Calculated properties

Q: What does SevenNet-0 (machine-learned potential) give for Pd3Ir3GeSi2 [P-6]?
A: The formation energy is -0.57 eV atom⁻¹.

Task: estimate the HSE result for MnFe2Sn3 [Cmmm].
Answer: density of states N(E) averaged over approximately EF ± 0.4 eV 0.324 states/eV per atom, spin polarisation in the vicinity of the Fermi level 0.18 % and highest spin magnetic moment among all atomic sites 3.917 Bohr magnetons

Q: What does PET-OMAD-S (machine-learned potential) give for Y2ScAl6 [P6/mmm]?
A: The isotropic shear modulus μ (Hill approximation) is 57.69 GPa, the E_Hill is 137.1 GPa, the elastic stiffness coefficient c11 is 164.3 GPa, the elastic stiffness coefficient c12 is 40.66 GPa, the elastic stiffness coefficient c13 is 45.00 GPa and the elastic stiffness coefficient c33 is 91.90 GPa.

Task: estimate the HSE result for B1 InSe (remark: without LO-TO splitting).
Answer: highest Γ-point phonon frequency 88 1/cm
Experiment gives InSe (gamma (layered), R3m) a highest zone-centre phonon of 227 cm⁻¹ (Raman).

Q: What does HSE give for Sr2AgAuO4 [C2/m]?
A: The formation energy is -1.50 eV atom⁻¹.

Task: estimate the r²SCAN result for Ga2Te3 [P21/m].
Answer: lowest Γ-point phonon frequency excluding acoustic modes (imaginary reported as negative) -34.67 1/cm

Task: estimate the mBEEF result for Mg2Hf2GeO8 [C2].
Answer: cell volume per atom 11.8 Å³/atom

Task: estimate the MACE-MPA-0 (machine-learned potential) result for Na2AgAuS2 [P-6m2].
Answer: formation energy -0.55 eV atom⁻¹

Q: What does rVV10 give for BiAsSe2Te [P21/m] (at 3 GPa) (remark: without LO-TO splitting)?
A: The highest Γ-point phonon frequency is 201 1/cm.

Task: estimate the optB88-vdW result for Sc2In2AlN5 [R-3m] (at 4.5 GPa).
Answer: computed energy gap 1.40 eV

Task: estimate the GGA-PBEsol result for SnGe3Se8 [C2].
Answer: isotropic shear modulus μ (Hill approximation) 9.81 GPa, E_Hill 24.59 GPa, highest Γ-point phonon frequency of the simulation cell 290.1 1/cm, enthalpy of mixing ΔH_mix from the I-42d end members GeSe2 and SnSe2 0.474 meV atom⁻¹, Voigt-Reuss-Hill Poisson ratio ν_VRH 0.253 and vL (polycrystal) 2.484 km/s

Task: estimate the HISS result for Cu3Ir4Pb2 [P-3m1].
Answer: cell volume per atom 15.1 Å³/atom

Q: What does GGA-PBEsol give for KBr3 [P-1]?
A: The cell volume per atom is 37.6 Å³/atom.

Task: estimate the HSE result for In2Ga2AlAs5 [R3m] (in the In2Ga2AlP5 lattice).
Answer: computed minimum direct band gap 1.296 eV

Task: estimate the rSCAN result for LuScTe [P4/nmm] (remark: doubtful: it includes the strain energy of another functional's geometry).
Answer: formation energy -0.87 eV atom⁻¹

Task: estimate the DFT-LDA result for Si3Te4 [R-3m].
Answer: computed energy gap 0.00 eV

Q: What does TPSSh give for BaHfV2O8 [P-3m1] (biaxially strained by -1% in the (10-10) plane)?
A: The computed minimum direct band gap is 4.122 eV.

Q: What does r²SCAN give for Nb2RuNi [P4/mmm]?
A: The density of states N(E) averaged over approximately EF ± 0.2 eV is 0.854 states/eV per atom and the mean magnitude of the group velocity on the Fermi surface is 5.102 10⁵ m/s.

Task: estimate the optB88-vdW result for HfSi3O8 [C2/m].
Answer: computed energy gap 3.53 eV

Q: What does GGA-PBEsol give for Li4RaSb2 [R-3m] (+1% biaxial strain in (0001), no Poisson relaxation)?
A: The lowest Γ-point phonon frequency excluding acoustic modes (imaginary reported as negative) is 58.39 1/cm.

Task: estimate the r²SCAN result for CaAg2As2 [I4/mmm].
Answer: formation energy -0.46 eV atom⁻¹

Q: What does GGA-PBEsol give for TiIr3O8 [R-3]?
A: The cell volume per atom is 9.6 Å³/atom.

Q: What does optB88-vdW give for Sn2ZrSe6 [R-3] (biaxially strained by -3.6% in the (0001) plane)?
A: The cell volume per atom is 26.5 Å³/atom.

Q: What does PBEsol+D3 give for BeZnTe2 [I-42d]?
A: The electron band mass is 0.34 m0.

Q: What does SevenNet-0 (machine-learned potential) give for AgCu2Sn4 [R-3m]?
A: The isotropic shear modulus μ (Hill approximation) is 12.83 GPa, the E_Hill is 36.06 GPa, the elastic stiffness coefficient c11 is 78.29 GPa, the elastic stiffness coefficient c12 is 58.02 GPa, the elastic stiffness coefficient c13 is 54.54 GPa and the elastic stiffness coefficient c33 is 80.96 GPa.

Task: estimate the PET-OMAD-S+D3(BJ) (machine-learned potential) result for Cd2HgSTe2 [I-4m2].
Answer: isotropic shear modulus μ (Hill approximation) 12.93 GPa, E_Hill 35.80 GPa, elastic stiffness coefficient c11 77.12 GPa, elastic stiffness coefficient c12 32.78 GPa, elastic stiffness coefficient c13 46.45 GPa and elastic stiffness coefficient c33 59.12 GPa

Q: What does GGA-PBEsol give for BaMgPd2Zn2 [P-3m1] (biaxially strained by -0.5% in the (11-20) plane) (remark: without LO-TO splitting)?
A: The highest Γ-point phonon frequency is 244 1/cm.

Q: What does N12 give for Rb3BrI2 [P-3m1]?
A: The ΘD (elastic) is 114.1 K.

Task: estimate the GGA-PBEsol result for α-quartz SiO2 [P3221] (at 3 GPa).
Answer: elastic stiffness coefficient c33 121.9 GPa, elastic stiffness coefficient c44 54.90 GPa, Voigt-Reuss-Hill Poisson ratio ν_VRH 0.172, vL (polycrystal) 5.955 km/s, transverse wave speed cT in a polycrystalline solid 3.748 km/s and ΘD (elastic) 537.6 K
As measured, SiO2 (P3121) at ambient pressure has a transverse speed of sound of 4.09 km/s (295 K, Voigt-Reuss-Hill average of measured elastic constants). As measured, SiO2 (alpha quartz, P3121) at ambient pressure has a C33 of 107.2 GPa (single crystal). As measured, SiO2 (quartz, P3121) at ambient pressure has a C44 of 57.94 GPa (single crystal, constant electric field), a Poisson's ratio of 0.08 (isotropic mean value for mineral), a longitudinal speed of sound of 5900 m/s and a Debye temperature of 586 K (single crystal).

Q: What does DFT-LDA give for K2SnHfSe4 [P2/m] (remark: doubtful: it includes the strain energy of another functional's geometry)?
A: The formation energy is -1.12 eV atom⁻¹.

Q: What does r²SCAN give for Ta7Pt [I4/mmm] (remark: without LO-TO splitting)?
A: The highest Γ-point phonon frequency is 190 1/cm.

Task: estimate the GGA-PBEsol result for MgHgSe2 [I-42d].
Answer: lowest Γ-point phonon frequency excluding acoustic modes (imaginary reported as negative) 28.06 1/cm